Crystal; Symmetry; Case; Theory; Remark; Result; experiment
HMnOI; Pmc21; -3% biaxial strain in the (010) plane; r2SCAN meta-GGA; -; theoretical VBM–CBM gap 1.66 eV; -
intermetallic BaPdSn2; Cmcm; -; PET-MAD-S 1.6 (machine-learned potential); without LO-TO splitting; highest phonon wavenumber at q = 0 (without LO–TO splitting) 157 cm-1; -
Ga2PAs; Cm; under biaxial strain of +3% in the (010) plane, other dimensions fixed; DFT-LDA; -; "strain energy per atom 22.12 meV/atom; mean biaxial stress (tension positive) 5.263 GPa"; -
molybdenum manganese arsenide MoMnAs; P-43m; +0.75% [110] uniaxial strain; SG4; -; theoretical VBM–CBM gap 0.00 eV; -
SnS2O8; C2/m; at 3 GPa; r2SCAN+rVV10; -; electron effective mass 0.67 m0; -
In2Ga2Te3Se3; Cm; -; r2SCAN meta-GGA; -; theoretical VBM–CBM gap 0.70 eV; -
C6H8Cl2N2Ni; P2/c; -; DFT-LDA; doubtful: it includes the strain energy of another functional's geometry; E_f -0.36 eV atom⁻¹; -
Ta5Mn4Ni; P4/mmm; +1% biaxial strain in the (001) plane; HSE06 hybrid DFT; -; mean atomic volume 14.3 Å³/atom; -
Li4PtO4; I4/m; -; BEEF-vdW; doubtful: it relaxed to a cell whose proportions differ from the given one's by over 8%; E_f -1.53 eV atom⁻¹; -
W2VS3Se3; Cm; +1.5% (100) biaxial strain; r2SCAN+D3(BJ); -; theoretical VBM–CBM gap 0.00 eV; -
intermetallic BaIrIn2; Cmcm; -; MS-B86bl; -; D(E) averaged from about 0.2 eV below to about 0.2 eV above EF 0.509 states/eV per atom; -
LuCu3P2; P-3m1; -; GGA-PBEsol; -; mean atomic volume 14.0 Å³/atom; -
Pb5Se2S2Te; Immm; -; HSE06 hybrid DFT; -; theoretical VBM–CBM gap 0.66 eV; -
copper gallium telluride CuGa2Te4; I-42m; input structure in space group I-42m; r2SCAN+SOC; -; "D(E) averaged from about 0.2 eV below to about 0.2 eV above EF 0.461 states/eV per atom; energy relative to the Fmm2 phase -0.94 meV/atom"; -
ReSTe; Cm; -; rVV10; -; E_f -0.13 eV atom⁻¹; -
Sn3In6Te11Se; Cm; -; r2SCAN+rVV10; -; D(E) averaged from about 0.4 eV below to about 0.4 eV above EF 0.258 states/eV per atom; -
SrBiFeNbO6; R3; -; HSE06 hybrid DFT; -; "mass per unit volume 6.742 g cm⁻³; mean distance to the closest neighbouring atom 2.058 angstrom; a 5.776 angstrom; lattice constant c 13.84 angstrom; ⟨dNN⟩ (Nb site, 6-fold coordination) 2.009 angstrom"; -
intermetallic Ti3Pt4; I4/mmm; -; PET-OMat-S (machine-learned potential); without LO-TO splitting; highest phonon wavenumber at q = 0 (without LO–TO splitting) 261 cm-1; -
tin sulfide SnS2; -; sheet, in-plane strain: +1.2%, biaxial; PET-OMAD-S (machine-learned potential); -; lowest q = 0 optical phonon frequency ν_opt (minus sign if imaginary) 192.5 cm-1; -
TaNb3Ni8Cu4; Fmm2; at 5 GPa; r2SCAN meta-GGA; -; mean atomic volume 12.1 Å³/atom; -
WVS2Te2; P-6m2; moments aligned ferromagnetically; r2SCAN meta-GGA; -; magnetization M 0.19 μ_B/atom; -
intermetallic YZn4Ga2; Cmmm; at 5 GPa; HSE12s; -; theoretical VBM–CBM gap 0.00 eV; -
barium bismuth hydride Ba2BiH; P4/nmm; -; GGA-PBEsol; -; ΘD (elastic) 187.1 K; -
Si; Ia-3; +1.2% uniaxial strain along [001]; HISS; -; mean atomic volume 18.2 Å³/atom; unstrained Si (Ia-3): volume = 18.26 Å³/atom (diffraction)
Cd2SSe; R-3m; +1.5% shear, axes [1-100] and [11-20]; HSE06 hybrid DFT; -; theoretical VBM–CBM gap 0.58 eV; -
magnesium zinc selenide MgZn3Se4; Cm; Cm site ordering, fraction of unlike pairs = 42%; r2SCAN+D3(BJ)-ATM; -; theoretical VBM–CBM gap 2.16 eV; -
intermetallic MnAl6Pb2; P-62m; -; r2SCAN+SOC; -; "D(E) averaged from about 0.2 eV below to about 0.2 eV above EF 0.319 states/eV per atom; largest local magnetic moment (spin contribution) 1.528 μB; maximum absolute m_orb over all atomic sites 0.030 μB"; -
intermetallic Co3Pd2; R-3m; AFM stacking of FM (11-20) layers; HSE06 hybrid DFT; -; theoretical VBM–CBM gap 0.00 eV; -
intermetallic TaTi2; Fd-3m; -; DFT-LDA; doubtful; mean atomic volume 16.1 Å³/atom; -
intermetallic CaCuBi; F-43m; -; GGA-PBEsol; -; lowest q = 0 optical phonon frequency ν_opt (minus sign if imaginary) 128.2 cm-1; -
chalcopyrite MgSiP2; -; ε = +1% along [100], all other strain components zero; HSE06 hybrid DFT; -; theoretical VBM–CBM gap 2.01 eV; unstrained MgSiP2 (chalcopyrite, I-42d): band gap = 2.03 eV (298 K, pseudodirect, E perpendicular to c, photoconductivity)
titanium vanadium nitride Ti3V2N4; C2/m; at 4 GPa; r2SCAN meta-GGA; -; D(E) averaged from about 0.2 eV below to about 0.2 eV above EF 0.267 states/eV per atom; -